Simulation summary

Task: estimate the an estimate of Ce³⁺'s light (PBEsol ΔSCF and a learned potential's force constants, scaled to measurement) result for GdLaO3 [P3m1, trigonal].
Answer: predicted energy of the 5d–4f luminescence of Ce³⁺ 2.81 eV

Task: estimate the r2SCAN result for lambda-SmBO3.
Answer: bulk modulus B 129 GPa

Q: What does r2SCAN+rVV10 give for RaSmCdPSe2 [Cmcm] (remark: 4f levels left out)?
A: The calculated band-gap energy is 1.04 eV.

Q: What does r2SCAN+rVV10 give for the AlZnCdAgS4(102) surface [I-4, tetragonal]?
A: The γ_surf is 0.67 J m-2.

Task: estimate the r2SCAN+rVV10 result for Mg2CuLiRb2Te3Se [P1, triclinic].
Answer: atomic volume 29.1 Å^3/atom

Q: What does HSEsol give for Al7CuAg7BTe16 [P2, monoclinic]?
A: The E_form is -0.34 eV per atom.

Q: What does r2SCAN+rVV10 give for Ag3PtK2 [P63/mmc, hexagonal]?
A: The atomic volume is 22.0 Å^3/atom.

Q: What does r2SCAN+rVV10 give for PbS [Cmcm, orthorhombic]?
A: The net spin moment is 0.00 μB/atom.

Task: estimate the r2SCAN+rVV10 result for the VAgP2Se6(001) surface [P1, triclinic].
Answer: semilocal EA 5.00 eV and ionization energy (IE) calculated with a semilocal XC functional 5.51 eV

Task: estimate the r2SCAN result for Au5Cu2Pt [P4/mmm, tetragonal].
Answer: G 42 GPa and elastic modulus 116 GPa

Q: What does r2SCAN give for Ca2BN2H [P4/nmm, tetragonal]?
A: The r2SCAN high-frequency relative permittivity is 4.16.

Q: What does r2SCAN give for the Cr2AgSe4(02-27) surface [R-3m, rhombohedral]?
A: The γ_surf is 0.41 J m-2.

Task: estimate the r2SCAN result for MgRu3 [P-3m1].
Answer: net spin moment 0.00 μB/atom

Q: What does r2SCAN give for W3Ti2N5 [C2/m, monoclinic]?
A: The atomic volume is 10.8 Å^3/atom.

Q: What does r2SCAN+rVV10 give for GdAg14Cd6InSn6Te14Se14 [P1]?
A: The atomic volume is 30.2 Å^3/atom.

Task: estimate the r2SCAN result for BaSrGe2 [Pmmn].
Answer: net spin moment 0.00 μB/atom

Task: estimate the r2SCAN result for TaMg5Cu3N6 [C2, monoclinic].
Answer: G 20 GPa and elastic modulus 55 GPa

Measurements on CuI (F-43m) find a volume of 27.74 Å³/atom (diffraction).
Q: What does HSE06+D3 give for CuI [Cmcm, orthorhombic]?
A: The atomic volume is 27.3 Å^3/atom.

Task: estimate the r2SCAN+rVV10 result for LiSr4BiTe3 [P63/mmc].
Answer: net spin moment 0.00 μB/atom

Task: estimate the r2SCAN result for a neutral O vacancy in AgPaO3 [R-3c] (O-rich).
Answer: defect formation energy 4.54 eV

Q: What does PBEsol give for CuLiO [I4/mmm, tetragonal]?
A: The bulk modulus B is 78 GPa.

Q: What does r2SCANh give for Nb6I13F [Aea2, orthorhombic]?
A: The E_form is -0.83 eV per atom.

Task: estimate the r2SCAN result for Sc7NiS6 [R-3, rhombohedral].
Answer: D_calc 3.76 g/cm^3, E_hull (compound itself excluded from the hull) 8 meV per atom, energy of cohesion 5.49 eV per atom and D(E_F) 0.31 per eV per atom

Task: estimate the r2SCAN+rVV10 result for ScGe2VSe6 [Fdd2].
Answer: D_calc 4.93 g/cm^3, E_hull (compound itself excluded from the hull) 80 meV per atom, energy of cohesion 4.15 eV per atom and D(E_F) 0.08 per eV per atom